Calculated properties

With r2SCAN, we obtain for MnPtSb in F-43m a magnetic moment of 1.38 μB per atom. In the lab, it shows a saturation moment per atom of 1.38 μB.

Calculations on the Y-Sc compound YSc in P-6m2 (+2.4% equibiaxial strain in (0001), other strain components zero) with PET-MAD-S 1.6 (machine-learned potential) yield a lowest optical phonon at the zone centre (negative if imaginary) of 110.0 cm⁻¹.

Calculations on ordered W0.5Mo0.5Se2 in P-6m2 (+1.6% biaxial strain parallel to (0001)) with PBE+D3(BJ) yield a volume of 20.3 Å³ per atom.

Calculations on the silver ruthenium silicide AgRu3Si2 in P6/mmm with SevenNet-l3i5 (machine-learned potential) yield a lowest optical phonon at the zone centre (negative if imaginary) of -77.13 cm⁻¹.